DFT results

Formula  Symmetry  Case  Method  Remark  Result  experiment
ZrTiHf4S12  -  sheet  HSE06  -  calculated band gap 1.47 eV  -
GaInSSe  R3m, rhombohedral  -  rev-vdW-DF2  -  volume 25.6 Å³/atom  -
Bi2Pb2Te5  P-3m1, trigonal  neutral Te on the Bi site, 36-atom cell  rev-vdW-DF2  -  calculated gap between filled and empty levels 0.000 eV  -
alpha-zirconium monosilicide(100) surface  Pnma, orthorhombic  3.5 Å film  PBEsol  -  work function 3.11 eV  -
WMoPb2O8  I-4, tetragonal  -  r2SCAN  doubtful: it includes the strain energy of another functional's geometry  energy of mixing from PbWO4 and PbMoO4 in the I41/a structure 0.163 meV/atom  -
NiCoAs2(11-20) surface  P-3m1, trigonal  5.4 Å film  vdW-DF-C09  -  density of states within about 0.2 eV of the Fermi level 0.804 states/eV per atom  -
GaAl2N3  Cmc21  neutral Al-on-Ga antisite, 48-atom cell  r2SCAN  -  mean outward shift of the defect site's first shell of neighbours -0.049 Å; largest shift of a host atom 0.055 Å  -
AuAlC2N4  C2/m  (010) surface, 7.9 Å film  PBEsol  -  calculated smallest direct gap 2.246 eV  -
Ag2Mg3Li3  Amm2, orthorhombic  Sn on the Li site (site 1 of 2), 1 in 12  PBEsol  -  lattice constant a 4.798 Å; lattice constant b 5.902 Å; lattice constant c 10.27 Å; mean distance from the doped site to its 12 nearest neighbours 2.972 Å; change in volume per atom 0.821 %  -
CuCrSe2  R3m  neutral Cr vacancy, 28-atom cell  LDA  -  mean outward shift of the defect site's first shell of neighbours 0.006 Å; largest shift of a host atom 0.157 Å  -
O1-NiO2  P-3m1  sheet, 2 layers  LDA  doubtful  hole mass (harmonic mean over directions) 3.314 m_e  -
AlIn2P2As  P3m1, trigonal  neutral Al on the As site, 24-atom cell, from the pure elements  PBEsol  doubtful: it includes the strain energy of another functional's geometry  defect formation energy 1.85 eV  -
In2Al3P3Sb2  Cm, monoclinic  -  r2SCAN  -  calculated band gap 1.34 eV  -
yttrium orthoaluminate (YAlO3)  R32, rhombohedral  -  MACE-MPA-0 (machine-learned potential)  -  elastic constant C44 68.88 GPa; highest zone-centre vibration of the computed cell 676.2 cm⁻¹; Poisson's ratio (Hill average) 0.311; longitudinal speed of sound in a polycrystal 7.679 km/s; transverse speed of sound in a polycrystal 4.024 km/s; elastic Debye temperature 589.9 K  YAlO3 (Pnma): longitudinal speed of sound = 8.13 km/s (at room temperature, from the elastic moduli and density); YAlO3 (perovskite structure, Pnma): transverse speed of sound = 4.57 km/s (polycrystal)
ZIS (ZnIn2S4)  I-4, tetragonal  -  r2SCAN0  -  calculated widest gap near the Fermi level 3.644 eV; calculated gap between filled and empty levels 3.644 eV  ZnIn2S4 (phase not stated): band gap = 2.4 eV
ε-tantalum nitride(10-10) surface  P-62m, hexagonal  12.0 Å film  PBEsol  -  mean distance to the nearest neighbour 2.076 Å; distance between the film's outermost nuclei 10.13 Å; shortest distance between two atoms 2.039 Å  -
B20 AlPt  -  neutral Pt-site vacancy, 32-atom cell  PBEsol  -  density of states within about 0.4 eV of the Fermi level 0.245 states/eV per atom  -
Ga2In2Se3Te  P3m1, trigonal  Hg on the In site (site 1 of 2), 1 in 8  PET-OMat-S (machine-learned potential)  doubtful: it includes the strain energy of another functional's geometry  substitution energy 1.07 eV  -
lanthanum yttrium oxide (LaYO3)  P3m1, trigonal  Ca on the Y site, 25% Ca  optB88-vdW  doubtful  net spin moment of the cell 0.000 μB; largest spin moment on one atom 0.000 μB  -
TiSiC2(11-20) surface  P3m1, trigonal  8.1 Å film  PBEsol  -  ionization energy 4.38 eV  -
zinc-blende aluminum antimonide(110) surface  -  6.6 Å film  PW91  doubtful: it includes the strain energy of another functional's geometry  surface energy 0.62 J/m2  -
GaInN2  -  (11-20)-oriented film, about 8 Å thick (on the ordered crystal's own axes), with Y for the outermost In  HSE06@PBE  -  electron affinity 2.12 eV  -
Ge2SiH  -  2D sheet, with Cl for the outermost H  WC  -  ionization energy 5.57 eV  -
La2Sb  I4/mmm, tetragonal  As on the Sb site, 1 in 10  r2SCAN  doubtful: it includes the strain energy of another functional's geometry  substitution energy -0.17 eV  -
ZnNaAs  P4/nmm, tetragonal  neutral As-site vacancy, 24-atom cell  PBE  doubtful  net spin moment of the cell 0.101 μB; largest spin moment on one atom 0.006 μB  -
WMoTe4  C2/m, monoclinic  -  rVV10  -  volume 26.6 Å³/atom  -
Sc4InN5  Immm  Hf substituting for Sc (site 2 of 2), 12.5% Hf  AM05  -  calculated widest gap near the Fermi level 0.487 eV; calculated gap between filled and empty levels 0.000 eV  -
NbTaLiNaO6  C2, monoclinic  -  PBE  -  mean distance from Li to its 4 nearest neighbours 2.043 Å; mean distance from Na to its 4 nearest neighbours 2.380 Å  -
Hf3Ge3N8  R3, rhombohedral  neutral N-site vacancy (next to 1 Ge and 2 Hf), 28-atom cell  PBEsol  -  net spin moment of the cell 1 μB; largest spin moment on one atom 0.251 μB  -
FeB-type YNi  Pnma  (001) surface, 8.1 Å film  PBEsol  -  mean distance to the nearest neighbour 2.574 Å; distance between the film's outermost nuclei 6.824 Å; shortest distance between two atoms 2.402 Å  -
zinc diphosphide (ZnP2)  I4122, tetragonal  -  PBEsol  -  volume 18.0 Å³/atom  ZnP2 (P43212): volume = 19.82 Å³/atom (diffraction)
W3TaTi2  P3m1, trigonal  -  PBEsol  -  energy of formation -0.06 eV/atom  -